Computed values

1. LaYO3 [P-3m1, trigonal], [0001] axis strained uniaxially by +2%: DFT-r2SCAN cell length a 3.780 Å, lattice parameter c 12.22 Å, mass density 6.057 g/cm^3, mean nearest-neighbour distance 2.347 Å, d_min(La–first shell) 2.303 Å, d_max from La to its first coordination shell 2.697 Å
2. BeZn4S4Te [R3m], -1.2% uniaxial strain along [11-20]: DFT-HSE06 cell length a 3.864 Å, lattice parameter c 47.68 Å, mass density 4.290 g/cm^3, mean nearest-neighbour distance 2.303 Å, d_min(Be–first shell) 2.080 Å, d_max from Be to its first coordination shell 2.329 Å
3. Rb2HOBr [P21/m]: DFT-r2SCAN cell length a 6.962 Å, unit cell dimension b 4.474 Å, lattice parameter c 8.927 Å, mass density 3.369 g/cm^3, mean nearest-neighbour distance 2.142 Å, β (conventional cell) 108.2 deg; vs lab value: a = 6.918, b = 4.483, c = 8.85 Å (single crystal, single-crystal X-ray diffraction, on the paper's own axes)
4. YPt3P [P4mm, tetragonal]: DFT-r2SCAN cell length a 3.975 Å, lattice parameter c 5.488 Å, mass density 13.50 g/cm^3, mean nearest-neighbour distance 2.428 Å, mean nearest-neighbour (NN) separation for platinum 2.321 Å
5. ErFe2Si2 [I4/mmm, tetragonal], (001) plane strained biaxially by -2%: DFT-PBEsol cell length a 3.810 Å, lattice parameter c 9.722 Å, mass density 7.885 g/cm^3, mean nearest-neighbour distance 2.390 Å, d_min(Fe–first shell) 2.245 Å, d_max from Fe to its first coordination shell 2.245 Å; vs lab value: unstrained ErFe2Si2 (I4/mmm): a = 3.882, c = 9.876 Å (293 K, powder diffraction)
6. Y2HfTi3Ir4 [C222, orthorhombic], [100] axis strained uniaxially by -0.8%: DFT-r2SCAN cell length a 6.008 Å, unit cell dimension b 10.83 Å, lattice parameter c 6.077 Å, mass density 10.66 g/cm^3, mean nearest-neighbour distance 2.683 Å, d_min(Hf–first shell) 2.613 Å
7. LaAuSe2 [C2/m, monoclinic], (001) plane strained biaxially by -1%: DFT-r2SCAN cell length a 7.622 Å, unit cell dimension b 4.796 Å, lattice parameter c 6.995 Å, mass density 6.779 g/cm^3, mean nearest-neighbour distance 2.569 Å, d_min(Se–first shell) 2.418 Å
8. wurtzite SiC, [11-20] axis strained uniaxially by +0.5%: DFT-r2SCAN cell length a 3.076 Å, lattice parameter c 5.045 Å, mass density 3.211 g/cm^3, mean nearest-neighbour distance 1.883 Å, d_min(Si–first shell) 1.883 Å, d_max from Si to its first coordination shell 1.897 Å; vs lab value: unstrained SiC (2H wurtzite, P63mc): density = 3.2 g/cm³ (single crystal, X-ray density, X-ray diffraction); unstrained SiC (2H, P63mc): a = 3.08 Å (approximate value)
9. Bi3SbSe2Te4 [R3m], -0.75% uniaxial strain along [1-100]: r²SCAN+D3(BJ) cell length a 4.262 Å, lattice parameter c 61.02 Å, mass density 7.319 g/cm^3, mean nearest-neighbour distance 2.993 Å, d_min(Bi–first shell) 2.877 Å, d_max from Bi to its first coordination shell 3.263 Å
10. Ca2YS3 [P-3m1], +3% uniaxial strain along [0001]: DFT-r2SCAN cell length a 3.931 Å, lattice parameter c 10.11 Å, mass density 3.256 g/cm^3, mean nearest-neighbour distance 2.814 Å, d_min(S–first shell) 2.798 Å, d_max from S to its first coordination shell 2.853 Å
11. Be2SeTe [P-4m2, tetragonal]: DFT-r2SCAN cell length a 3.837 Å, lattice parameter c 5.410 Å, mass density 4.682 g/cm^3, mean nearest-neighbour distance 2.317 Å
12. Sc2GaN3 [I4/mmm, tetragonal], (001) plane strained biaxially by +1%: DFT-HSE06 cell length a 3.165 Å, lattice parameter c 13.04 Å, mass density 5.130 g/cm^3, mean nearest-neighbour distance 2.120 Å, d_min(Ga–first shell) 2.121 Å, d_max from Ga to its first coordination shell 2.238 Å
13. NaCaAs [F-43m, cubic]: DFT-r2SCAN cell length a 6.922 Å, mass density 2.764 g/cm^3, mean nearest-neighbour distance 2.997 Å
14. TeO3 [P6322, hexagonal]: DFT-r2SCAN cell length a 4.761 Å, lattice parameter c 4.444 Å, mass density 6.686 g/cm^3, mean nearest-neighbour distance 1.925 Å; vs lab value: TeO3 (R-3c): density = 5.07 g/cm³
15. Hf2ZrS2Se4 [C2/m]: r²SCAN+D3(BJ) cell length a 13.87 Å, unit cell dimension b 3.723 Å, lattice parameter c 8.847 Å, mass density 6.249 g/cm^3, mean nearest-neighbour distance 2.613 Å, β (conventional cell) 105.6 deg
16. In2Al2PSb3 [R3m, rhombohedral]: DFT-r2SCAN cell length a 4.375 Å, lattice parameter c 43.14 Å, mass density 4.735 g/cm^3, mean nearest-neighbour distance 2.621 Å
17. Cu2ZnO4 [I41/amd, tetragonal]: DFT-r2SCAN cell length a 5.404 Å, mass density 5.571 g/cm^3, mean nearest-neighbour distance 1.846 Å
18. CaPd2Sn [C2/m, monoclinic]: DFT-PBEsol cell length a 7.913 Å, unit cell dimension b 4.566 Å, lattice parameter c 5.250 Å, mass density 7.526 g/cm^3, mean nearest-neighbour distance 2.742 Å, average distance from Sn to its 6 nearest neighbors 2.703 Å
19. Ga5Al2SbAs6 [R3m], +1% uniaxial strain along [11-20]: DFT-PBEsol cell length a 4.052 Å, lattice parameter c 69.38 Å, mass density 4.884 g/cm^3, mean nearest-neighbour distance 2.464 Å, d_min(Sb–first shell) 2.559 Å, d_max from Sb to its first coordination shell 2.638 Å
20. Hf2Zn [I4/mmm]: DFT-r2SCAN cell length a 3.233 Å, lattice parameter c 11.20 Å, mass density 11.97 g/cm^3, mean nearest-neighbour distance 2.894 Å; vs lab value: a = 3.25, c = 11.21 Å (MoSi2 type)
21. HgN2 [C2/m, monoclinic]: DFT-r2SCAN cell length a 3.562 Å, mass density 4.828 g/cm^3, mean nearest-neighbour distance 1.872 Å, β (conventional cell) 96.48 deg
22. Ba2LaRuO6 [R-3]: DFT-PBEsol (remark: not the ground state) cell length a 6.049 Å, lattice parameter c 14.50 Å, mass density 6.620 g/cm^3, mean nearest-neighbour distance 2.147 Å
23. Au4AgSn3 [Pmm2], +2% uniaxial strain along [001]: DFT-r2SCAN cell length a 4.254 Å, unit cell dimension b 5.641 Å, lattice parameter c 7.422 Å, mass density 11.67 g/cm^3, mean nearest-neighbour distance 2.808 Å, d_min(Ag–first shell) 2.831 Å
24. Hf2Ge [I4/mcm, tetragonal], [110] axis strained uniaxially by -0.5%: DFT-r2SCAN cell length a 6.595 Å, lattice parameter c 5.281 Å, mass density 12.42 g/cm^3, mean nearest-neighbour distance 2.762 Å, d_min(Hf–first shell) 2.818 Å, d_max from Hf to its first coordination shell 3.539 Å; vs lab value: unstrained Hf2Ge (I4/mcm): a = 6.595 Å (polycrystal, powder X-ray diffraction)
25. Nb2AuC [R-3m]: DFT-r2SCAN cell length a 3.164 Å, lattice parameter c 20.80 Å, mass density 10.91 g/cm^3, mean nearest-neighbour distance 2.363 Å
26. MgLa2TiO6 [C2/m, monoclinic], [001] axis strained uniaxially by -1.2%: DFT-r2SCAN cell length a 9.616 Å, unit cell dimension b 5.553 Å, lattice parameter c 5.526 Å, mass density 6.123 g/cm^3, mean nearest-neighbour distance 2.042 Å, d_min(Ti–first shell) 1.947 Å
27. TiIr4Al5 [P4/mmm, tetragonal]: DFT-r2SCAN cell length a 2.957 Å, lattice parameter c 15.99 Å, mass density 11.30 g/cm^3, mean nearest-neighbour distance 2.607 Å
28. AlN [P42/mnm]: DFT-HSE06 cell length a 5.281 Å, lattice parameter c 3.097 Å, mass density 3.152 g/cm^3, mean nearest-neighbour distance 1.862 Å, average distance from Al to its 4 nearest neighbors 1.886 Å; vs lab value: AlN (point group 6mm, P63mc): density = 3.26 g/cm³
29. In3Al2P2As3 [R3m]: DFT-r2SCAN cell length a 4.135 Å, lattice parameter c 50.80 Å, mass density 4.537 g/cm^3, mean nearest-neighbour distance 2.488 Å
30. ZnSiN2 [P3m1, trigonal], [11-20] axis strained uniaxially by +0.75%: DFT-r2SCAN cell length a 3.044 Å, lattice parameter c 5.215 Å, mass density 4.795 g/cm^3, mean nearest-neighbour distance 1.776 Å, d_min(Si–first shell) 1.645 Å, d_max from Si to its first coordination shell 1.645 Å
31. MnPdNi4 [F-43m, cubic]: DFT-PBEsol cell length a 6.548 Å, mass density 9.370 g/cm^3, mean nearest-neighbour distance 2.447 Å
32. InGeTe2 [R-3m, rhombohedral], [1-100] axis strained uniaxially by +0.5%: DFT-r2SCAN cell length a 4.323 Å, lattice parameter c 21.12 Å, mass density 6.473 g/cm^3, mean nearest-neighbour distance 3.026 Å, d_min(Te–first shell) 3.001 Å, d_max from Te to its first coordination shell 3.105 Å